DFT results

- trigonal In3AlGa2N6 (P31m): GGA-PBEsol unit-cell edge length a 5.781 Å, length of lattice vector c 5.481 Å, mass per unit volume 6.227 g/cm³, mean nearest-neighbour distance 1.969 Å, shortest Ga nearest-neighbour distance 1.924 Å, longest center-to-vertex distance in the Ga coordination polyhedron 2.032 Å
- hexagonal SnSiO4 (P-6m2): SevenNet-l3i5+D3(BJ) (machine-learned potential) (remark: without LO-TO splitting) highest phonon wavenumber at q = 0 (without LO–TO splitting) 1170 cm^-1
- NaLiAu2Ge2 (Imm2), +1.6% biaxial strain in the (100) plane: PET-OMat-S (machine-learned potential) atomic volume 19.9 Å³/atom
- CeLaOs4 (F-43m): GGA-PBEsol mass per unit volume 15.77 g/cm³, mean nearest-neighbour distance 2.838 Å, unit-cell edge length a 7.595 Å, Os-site bond length averaged over the 6 nearest neighbours 2.685 Å
- tetragonal Li4Fe4As3Bi (P4mm), magnetic ordering: ferromagnetic: AM05 magnetic moment per atom 0.12 Bohr magnetons per atom
- VWS2Se2, sheet: revPBE electronic density of states near the Fermi level (within about 0.2 eV) 0.576 states/eV per atom
- cubic Mg2AuAg (Fm-3m), -1.5% equibiaxial strain in (111): LDA electronic density of states near the Fermi level (within about 0.2 eV) 0.257 states/eV per atom, mean Fermi speed 12.93 10⁵ m/s, average in-plane stress (tensile positive) -3.148 GPa
- SiGe5N8 (Cc): GGA-PBE (remark: doubtful) directionally averaged hole effective mass (harmonic mean) 1.535 m0
- rhombohedral CsBrF6 (caesium hexafluorobromate) (R-3): vdW-DF-C09 (remark: without LO-TO splitting) highest phonon wavenumber at q = 0 (without LO–TO splitting) 522 cm^-1 [experiment: highest zone-centre phonon = 562 cm⁻¹ (powder, Raman)]
- melilite-type Ba2CdGe2O7, constrained to the Ba2ZnGe2O7 lattice: AM05 electron effective mass m* 0.38 m0
- orthorhombic InGaTe2 (I222), -4.5% (001) biaxial strain, out-of-plane dimension fixed: PET-MAD-S 1.6 (machine-learned potential) strain-induced change in total energy 26.02 meV per atom, average in-plane stress (tensile positive) -3.359 GPa
- thortveitite-type magnesium pyroarsenate: GGA-PBE unit-cell edge length a 6.614 Å, b-axis lattice constant 8.675 Å, length of lattice vector c 4.842 Å, mass per unit volume 3.813 g/cm³, mean nearest-neighbour distance 1.777 Å, lattice angle β of the conventional cell 103.3 ° [experiment: a = 6.567, b = 8.524, c = 4.739 Å (X-ray diffraction, on the paper's own axes), density = 3.982 g/cm³ (thortveitite type, directly measured density)]
- monoclinic WMoS3Se (Cm), -2% equibiaxial strain in (100): PBE+D3(BJ) directionally averaged hole effective mass (harmonic mean) 0.873 m0, strain-induced change in total energy 13.18 meV per atom, average in-plane stress (tensile positive) -5.933 GPa
- rhombohedral MgHfP2 (R-3m): PET-OMAD-S (machine-learned potential) softest optical mode frequency at q = 0 (negative if unstable) 134.4 cm^-1
- NiCl2 (nickel dichloride), freestanding sheet: HSE06 ionization potential (IP) 7.92 eV
- monoclinic MgCd3ZnTe5 (Cm): GGA-PBEsol electron effective mass m* 0.09 m0
- B1 lanthanum antimonide: GGA-PBE electronic density of states near the Fermi level (within about 0.2 eV) 0.132 states/eV per atom
- ε-FeSi (P213), +0.8% uniaxial strain along [001]: GGA-PBE (remark: without LO-TO splitting) highest phonon wavenumber at q = 0 (without LO–TO splitting) 465 cm^-1 [experiment: unstrained FeSi (cubic B20, P213): highest zone-centre phonon = 454 cm⁻¹ (single crystal, 4 K, far-infrared reflectivity)]
- cubic Pd2AuLi (Fm-3m): GGA-PBE calculated band-gap energy 0.00 eV
- tetragonal PtPdNi2 (P4mm): GGA-PBE electronic density of states near the Fermi level (within about 0.2 eV) 1.369 states/eV per atom, mean Fermi speed 2.700 10⁵ m/s, spin polarization around the Fermi energy -60.18 %, maximum local spin moment 0.786 μ_B, Drude plasma energy ħω_p averaged over directions 5.896 eV, unscreened plasma energy in the basal plane 6.213 eV
- cubic V2C (divanadium carbide) (Fd-3m): LDA formation energy per atom -0.42 eV per atom [experiment: V2C (phase not stated): formation enthalpy = -146 kJ/mol (298 K)]
- monoclinic Nd7Fe4B9 (C2/m): GGA-PBE atomic volume 18.0 Å³/atom
- In4AlGaTe6, freestanding sheet: GGA-PBE (remark: doubtful: it includes the strain energy of another functional's geometry) formation energy per atom -0.34 eV per atom
- rhombohedral aluminium carbide, +2.4% equibiaxial strain in (11-20): r²SCAN directionally averaged hole effective mass (harmonic mean) 0.660 m0